formula	symmetry	case	functional	remark	result	expt.
kagome-staircase Ni3O8V2	-	point defect Pt(Ni) (site 2 of 2), on 1 of 6 sublattice sites	HSE06 hybrid DFT	doubtful: the cell isn't fully relaxed	calculated widest band gap in the vicinity of the Fermi level 1.894 eV; calculated E_LUMO − E_HOMO 1.894 eV; total spin magnetic moment of the cell 10 μB; largest single-site spin moment (m_max) 1.736 μB	undoped Ni3O8V2 (Kagome staircase, commensurate antiferromagnetic state, Cmce): band gap 2.35 eV (single crystal, 1.6 K, optical absorption)
CsKO	C2/m	neutral point defect K(Cs), 36-atom host supercell	PBE0	-	calculated widest band gap in the vicinity of the Fermi level 2.328 eV; calculated E_LUMO − E_HOMO 2.328 eV	-
Br4Li2Mn	Cmmm	-	MS-PBEl	-	calculated widest band gap in the vicinity of the Fermi level 2.725 eV; calculated E_LUMO − E_HOMO 2.725 eV	-
beta-Mg2O4Si	-	point defect Ga(Si), on 1 of 4 sublattice sites	HSE06 hybrid DFT	-	calculated widest band gap in the vicinity of the Fermi level 4.497 eV; calculated E_LUMO − E_HOMO 1.669 eV; total spin magnetic moment of the cell 1 μB; largest single-site spin moment (m_max) 0.766 μB	undoped Mg2O4Si (forsterite, Pnma): band gap 8.7 eV (300 K, normal-incidence specular reflectance)
Al3Ga2In2N7	Cm	point defect Mg(Al) (site 3 of 3), on 1 of 6 sublattice sites	HSE06 hybrid DFT	-	calculated widest band gap in the vicinity of the Fermi level 2.056 eV; calculated E_LUMO − E_HOMO 0.000 eV	-
antifluorite Mg2Si	-	point defect Ca(Mg), on 1 of 16 sublattice sites	HSE06@PBE	-	calculated widest band gap in the vicinity of the Fermi level 0.697 eV; calculated E_LUMO − E_HOMO 0.697 eV	undoped Mg2Si (Fm-3m): band gap 0.8 eV (approximate value)
PbBiO2F	P21/m	Sn substituting for Pb, 1 in 6	PBE0	-	calculated widest band gap in the vicinity of the Fermi level 3.498 eV; calculated E_LUMO − E_HOMO 3.498 eV	-
Ag3O8PdSc3	C2/m	-	HSE06 hybrid DFT	-	calculated widest band gap in the vicinity of the Fermi level 2.247 eV; calculated E_LUMO − E_HOMO 2.247 eV	-